Calculated properties

Q: What does DFT-HSE06 give for ZnCdSSe in Cm (at 0.5 GPa)?
A: The theoretical smallest direct gap is 2.147 eV.
Measurements on Cd0.5Zn0.5S0.5Se0.5 (wurtzite, P63mc) find a band gap of 2.43 eV (film, 300 K, optical transmission).

Task: estimate the DFT-HSE06 result for MgAl2HfO6 in R3.
Answer: lowest zone-centre optic mode frequency (negative when imaginary) 202.2 cm⁻¹